Computed values

Calculations on paraelectric LiTaO₃ with DFT (PBEsol) yield a cell volume per atom of 10.6 Å³/atom. When LiTaO3 (R3c) is measured, the volume is 10.57 Å³/atom (293 K, diffraction).

With PW91, we obtain for an ultrathin sheet of HfSeTe an EA of 4.82 eV.

Calculations on La5YO9 in R3 (+3.6% biaxial strain in the (0001) plane) with DFT (PBEsol) yield a computed min. direct gap of 3.720 eV.

Calculations on Ca₂TiMoO₆ in No. 87 with PET-OMat-S (machine-learned potential) yield a cell volume per atom of 12.0 Å³/atom.

With DFT (PBE), we obtain for IrMn in No. 123 (remark: not the ground state) a bulk modulus of 274 GPa.

With DFT (PBE), we obtain for YAg₂P₂ in No. 139 a crystal density of 6.493 g/cm^3, an average nearest-neighbor distance ⟨d_NN⟩ of 2.631 Å, an a of 3.941 Å, a unit-cell edge length c of 12.07 Å and a mean distance d_avg of the 4 nearest atoms from the Ag site of 2.690 Å.

With optB88-vdW, we obtain for LaPd₂Sb₂ in No. 129 (-1% biaxial strain parallel to (100)) a density of electronic states g(E) within roughly 0.2 eV on either side of the Fermi level of 0.371 states/eV per atom, an elastic strain energy of 1.084 meV per atom and an average in-plane stress (σ_xx + σ_yy)/2 (tensile > 0) of -0.948 GPa.

Calculations on Ta₂O₅ in No. 65 (+0.5% biaxial strain parallel to (001)) with DFT (PBEsol) yield a longest Ta bond length in the first coordination shell of 2.206 Å and a strain perpendicular to the (001) plane of -0.054 %.

With DFT (PBE), we obtain for MnFeCo₃Ni₃ in No. 47 a magnetization M of 1.17 μB/atom.

With r2SCAN meta-GGA, we obtain for Pb2SO5 in C2/m (+2% biaxial strain in the (001) plane) a cell volume per atom of 16.1 Å³/atom. When unstrained Pb2SO5 (C2/m) is measured, the volume is 15.61 Å³/atom (diffraction).

With DFT (PBE), we obtain for GaAl₅N₆ in No. 157 (+1% biaxial strain parallel to (112̄0)) an ε(0) of 9.2.

Calculations on rock-salt ErSb in No. 225 (-2% biaxial strain parallel to (111)) with SevenNet-l3i5 (machine-learned potential) yield a cell volume per atom of 28.7 Å³/atom. Measurements on unstrained ErSb (Fm-3m) find a volume of 28.46 Å³/atom (diffraction).